Calculated properties

[PET-OMAD-S (machine-learned potential)] TiPtSi (F-43m), (110) surface, 10.4 Å film: surface energy γ = 2.19 J m⁻²
[DFT-PBE] rocksalt HfC, (1 1 0) surface plane, thickness t = 6.5 Å (remark: doubtful): total DOS at the Fermi energy = 0.262 states/eV per atom
[AM05] FeGa3 (P42/mnm, no. 136), (0 0 1) surface plane, thickness t = 13.1 Å (remark: doubtful: it includes the strain energy of another functional's geometry): surface energy γ = 2.00 J m⁻²
[PBE+D2] spinel CuCr4FeS8 (remark: not the ground state): DOS near E_F (about ±0.4 eV) = 0.547 states/eV per atom, spin polarization near the Fermi level = 7.47 %, highest spin magnetic moment among all atomic sites = 2.553 Bohr magnetons; vs experimental value: ordered moment = 3.06 μB (powder, for Fe, neutron diffraction)
[DFT-PBE] PdNi2 (P-3m1, no. 164), neutral point defect V(Pd), 27-atom supercell: mean radial shift ⟨Δr⟩ of the defect's first neighbours (negative if inward) = -0.043 Å, maximum host-atom displacement = 0.062 Å
[revPBE] SrMg (Pm-3m, no. 221), (1 1 0) surface plane, thickness t = 17.8 Å (remark: doubtful: it includes the strain energy of another functional's geometry): surface energy γ = 0.45 J m⁻²
[DFT-PBE] MgMnGe (P4/nmm, no. 129), (0 0 1) surface plane, thickness t = 6.4 Å: workfunction = 3.05 eV
[MS2] SnSiO4 (Cmmm, no. 65), (0 1 0) surface plane, thickness t = 12.9 Å: conduction band minimum below the vacuum level = 5.68 eV